Calculated properties

Ta2Pd3Pt3 (Pmmm) by r2SCAN -> atomic volume 15.4 Å³ per atom
RhPS (#31) by revTPSS -> atomic volume 15.4 Å³ per atom
Ga4In4As6BiSb (Pm) by PET-OMAD-S (machine-learned potential) -> atomic volume 27.2 Å³ per atom
Kr (#225) by HSE06+D3 -> atomic volume 54.6 Å³ per atom
MgSc2Ru (#123) by LDA -> atomic volume 19.0 Å³ per atom
Mo5Pd (#65) by SevenNet-0 (machine-learned potential) -> atomic volume 15.8 Å³ per atom
Zr2AuAl3 (#166) by SOGGA11 -> atomic volume 18.0 Å³ per atom
CaMnCl6 (R-3) by SCAN+rVV10 -> atomic volume 23.2 Å³ per atom
V4Nb5 (#139) by PBEsol -> atomic volume 15.5 Å³ per atom
Mg2AgF5 (#63) by r²SCAN+D3(BJ) -> atomic volume 12.2 Å³ per atom
alpha-MoB2 (#191), +1% [1-100] uniaxial strain by r2SCAN -> atomic volume 8.8 Å³ per atom [experiment: unstrained MoB2 (P6/mmm): volume = 8.14 Å³/atom (diffraction)]
CrAl4 (I4/m), no spin by r2SCAN -> atomic volume 14.1 Å³ per atom
C16H11BrO (#1) by r²SCAN+rVV10 -> atomic volume 10.1 Å³ per atom
MnNi2Al3 (#123) by r2SCAN -> atomic volume 12.4 Å³ per atom
PbSnO3 (#140), under biaxial strain of -1.5% in the (001) plane by PBEsol -> atomic volume 13.3 Å³ per atom [experiment: unstrained PbSnO3 (Fd-3m): volume = 15.39 Å³/atom (diffraction)]
Nb3VO8 (#47) by r2SCAN -> atomic volume 11.5 Å³ per atom
Hf2ZrSnO8 (#111) by PET-OMat-S (machine-learned potential) -> atomic volume 11.3 Å³ per atom
Zr4CoSe8 (#12) by PET-OMat-S (machine-learned potential) -> atomic volume 23.0 Å³ per atom
HfAu2 (#139) by WC -> atomic volume 18.0 Å³ per atom
Sr6Pt2Au (#162) by BLYP -> atomic volume 41.1 Å³ per atom
Sn2BiSbSe5 (#36) by PBEsol -> atomic volume 28.2 Å³ per atom
Sc4PdNi3 (R-3m) by PBEsol -> atomic volume 15.8 Å³ per atom
Ag6SnSO8 (I41/amd), +1% biaxial strain in the (110) plane by MACE-MPA-0 (machine-learned potential) -> atomic volume 15.5 Å³ per atom
Sc2Pd3Ag (#99), under biaxial strain of +2% in the (001) plane by PBEsol -> atomic volume 17.1 Å³ per atom
Ir3Te4 (#166) by r2SCAN -> atomic volume 23.9 Å³ per atom
Na2SnH5F (#107) by PBEsol -> atomic volume 12.3 Å³ per atom
Ca2Co2CuO5 (#38), under biaxial strain of +1% in the (001) plane by PET-OMat-S (machine-learned potential) -> atomic volume 12.5 Å³ per atom
C6H7N3OS (#14) by r²SCAN+D3(BJ) -> atomic volume 10.3 Å³ per atom [experiment: volume = 10.88 Å³/atom (293 K, diffraction)]
CdSiF6 (#148) by MS2 -> atomic volume 12.6 Å³ per atom
MoPtGa (#65) by r2SCAN -> atomic volume 15.2 Å³ per atom
Ti6Nb3FeRu2 (Cmmm) by r2SCAN -> atomic volume 15.7 Å³ per atom
CaIrO3 (#182), under biaxial strain of +0.5% in the (0001) plane by HSE06 -> atomic volume 13.6 Å³ per atom [experiment: unstrained CaIrO3 (Cmcm): volume = 11.31 Å³/atom (293 K, diffraction)]